[r²SCAN+rVV10] CaTlBi2 in P4/mmm, (110) surface: E_vac − EF = 3.8 eV
[HSE06] As2SeTe2 in R-3m, no. 166: calculated VBM–CBM gap = 0.8 eV; vs experimental value: As2SeTe2 (amorphous): optical gap 0.83 eV (298 K, photon energy where absorption coefficient is about 8 cm-1, optical transmission)
[r2SCAN] BaPd2Sb2 in I4/mmm, neutral Sb vacancy: vacancy-induced change in total magnetic moment = 0.00 Bohr magnetons
[r²SCAN+rVV10] BaIrAs in P213: calculated VBM–CBM gap = 0.0 eV
[r²SCAN+rVV10] fluorite-type PtGa2 in Fm-3m: cell volume per atom = 17 Å3/atom; vs experimental value: volume 17.21 Å³/atom (diffraction)
[r2SCAN] gamma-CsI3Pb in Pnma, no. 62: formation energy per atom = -1.2 eV/atom; vs experimental value: formation enthalpy -538.9 kJ/mol (solution calorimetry in DMSO)
[r²SCAN+rVV10] O2SSc2 (10-10) in P6_3/mmc, no. 194: γ_surf = 1.1 J m⁻²
[r2SCAN] Hf3NZr6 in Cmc2_1, no. 36: crystal density = 8.60 g/cc, formation energy with respect to competing phases = 24 meV/atom, energy of cohesion = 6.21 eV/atom, D(EF) = 0.67 per eV per atom